DFT results

laitakarite (Bi₄Se₃) (space group R3̄m, no. 166), (0001) plane strained biaxially by +1.6% by PBE+D3(BJ) => E_strain 3.173 meV atom⁻¹, average in-plane normal stress (+ tensile, − compressive) 1.063 GPa
PbRuO3 (space group R3m) by GGA-PBE (remark: not the ground state; doubtful) => D(E) averaged from about 0.2 eV below to about 0.2 eV above EF 0.503 states/eV per atom
Pb₂ZrTiS₆ (space group Amm2, no. 38) by optB88-vdW => computed minimum direct energy gap 1.055 eV
stishovite (SiO2) (space group P42/mnm), +1.2% uniaxial strain along [110] by GGA-PBE => computed electronic band gap 4.9 eV [expt.: unstrained SiO2 (P42/mnm): optical gap = 8.75 eV (single crystal, 290 K, optical absorption threshold)]